First-principles data

Compound & Symmetry & lab value & Theory & Result \\
\hline
Cu(AsF$_{6}$)$_{2}$ & No. 2 & - & r2SCAN+rVV10 & hydrostatic pressure coefficient of the energy gap -49.0 meV/GPa; theoretical band-gap deformation potential dE_g/d ln V 1.31 eV; theoretical logarithmic volume derivative of the minimum direct bandgap 1.29 eV; slope of ln(magnetic moment) vs. ln(volume) 0.02; hydrostatic bulk modulus 26.8 GPa \\
CaLa$_{2}$Se$_{4}$ (calcium lanthanum selenide) & No. 122 & - & r2SCAN+rVV10 & hydrostatic pressure coefficient of the energy gap -43.4 meV/GPa; theoretical band-gap deformation potential dE_g/d ln V 2.69 eV; theoretical logarithmic volume derivative of the minimum direct bandgap 1.51 eV; hydrostatic bulk modulus 61.9 GPa \\
Ba$_{3}$P$_{4}$O$_{13}$ & No. 2 & - & r2SCAN & hydrostatic pressure coefficient of the energy gap 79.6 meV/GPa; theoretical band-gap deformation potential dE_g/d ln V -3.93 eV; theoretical logarithmic volume derivative of the minimum direct bandgap -3.95 eV; hydrostatic bulk modulus 49.3 GPa \\
SrGa$_{2}$Sb$_{2}$O$_{7}$ & No. 155 & - & r2SCAN & hydrostatic pressure coefficient of the energy gap -39.9 meV/GPa; theoretical band-gap deformation potential dE_g/d ln V 2.31 eV; theoretical logarithmic volume derivative of the minimum direct bandgap 1.28 eV; hydrostatic bulk modulus 57.9 GPa \\
Ac$_{2}$O$_{2}$Se & No. 164 & - & r2SCAN & hydrostatic pressure coefficient of the energy gap 40.8 meV/GPa; theoretical band-gap deformation potential dE_g/d ln V -3.62 eV; theoretical logarithmic volume derivative of the minimum direct bandgap -3.91 eV; hydrostatic bulk modulus 88.6 GPa \\
Cd2Ge3O8 & C2/m & - & r2SCAN & hydrostatic pressure coefficient of the energy gap 45.9 meV/GPa; theoretical band-gap deformation potential dE_g/d ln V -7.47 eV; theoretical logarithmic volume derivative of the minimum direct bandgap -7.19 eV; hydrostatic bulk modulus 163 GPa \\
C$_{24}$H$_{42}$As$_{2}$Br$_{2}$Pd & No. 2 & - & r2SCAN+rVV10 & hydrostatic pressure coefficient of the energy gap 23.0 meV/GPa; theoretical band-gap deformation potential dE_g/d ln V -0.26 eV; theoretical logarithmic volume derivative of the minimum direct bandgap -0.93 eV; hydrostatic bulk modulus 11.4 GPa \\
Y(SeO$_{3}$)F & No. 11 & - & r2SCAN & hydrostatic pressure coefficient of the energy gap -143 meV/GPa; theoretical band-gap deformation potential dE_g/d ln V 7.96 eV; theoretical logarithmic volume derivative of the minimum direct bandgap 6.46 eV; hydrostatic bulk modulus 55.7 GPa \\
alpha-GeTe & No. 160 & bulk modulus 38.7 GPa (rhombohedral, ceramic, 300 K, derived from ultrasonic sound velocities) & r2SCAN+rVV10 & hydrostatic pressure coefficient of the energy gap -72.9 meV/GPa; theoretical band-gap deformation potential dE_g/d ln V 2.59 eV; theoretical logarithmic volume derivative of the minimum direct bandgap 4.23 eV; hydrostatic bulk modulus 35.6 GPa \\
Cs3AuF7 & P4/mbm & - & r2SCAN & hydrostatic pressure coefficient of the energy gap -15.0 meV/GPa; theoretical band-gap deformation potential dE_g/d ln V 0.37 eV; theoretical logarithmic volume derivative of the minimum direct bandgap 0.49 eV; slope of ln(magnetic moment) vs. ln(volume) 0.02; hydrostatic bulk modulus 24.5 GPa \\
BaAl$_{2}$Sb$_{2}$O$_{7}$ & No. 155 & - & r2SCAN & hydrostatic pressure coefficient of the energy gap -46.9 meV/GPa; theoretical band-gap deformation potential dE_g/d ln V 2.77 eV; theoretical logarithmic volume derivative of the minimum direct bandgap 1.17 eV; hydrostatic bulk modulus 59.0 GPa \\
Gd$_{2}$SnI$_{2}$ (gadolinium tin iodide) & No. 164 & - & r2SCAN+rVV10 & hydrostatic pressure coefficient of the energy gap -103 meV/GPa; theoretical band-gap deformation potential dE_g/d ln V 2.32 eV; theoretical logarithmic volume derivative of the minimum direct bandgap 1.93 eV; slope of ln(magnetic moment) vs. ln(volume) 0.00; hydrostatic bulk modulus 22.5 GPa \\